Simulation summary

Crystal; Space group; Case; Theory; Theoretical energy gap [eV]; lab value
SnTiO3; Amm2; -; PBEsol; 1.18; SnTiO3 (R-3): band gap = 1.82 eV (powder, diffuse reflectance)
RuPd4NiSi3; Amm2; -; HISS; 0.00; -
1T-titanium diselenide; -; -; HSE06; 0.00; band gap = 0.07 eV (1T, normal state (1x1x1), 300 K, earlier equilibrium experiments)
Al1 Fe2 Hf1; Fm-3m; [110] axis strained by +2%, remaining dimensions unchanged; HISS; 0.00; -
Ba2 O4 Ta1; I4/mmm; uniaxial strain ε = +1.6% along [001]; r2SCAN; 0.00; -
Cd1 Mg1 S2; P3m1; +2% (10-10) biaxial strain; HSE06; 2.83; -
Al1 Cu1 Mg2 S4; I-42m; lattice fixed to that of Mg2CuAlSe4; r2SCAN; 1.74; -
Na4Cu2PSb; Amm2; -; PBEsol; 0.53; -
N3 Sc2 Ti1; I4/mmm; -; HSE12s; 0.00; -
BeCu2TiTe4; I-4; -; HSE06; 1.23; -
ZnS; P63mc; +1% biaxial strain in the (0001) plane; HSE06@PBE; 3.19; unstrained ZnS (cubic, F-43m): band gap = 3.8 eV (single crystal)
beta-zinc pyrovanadate; C2/m; -; LDA; 2.35; -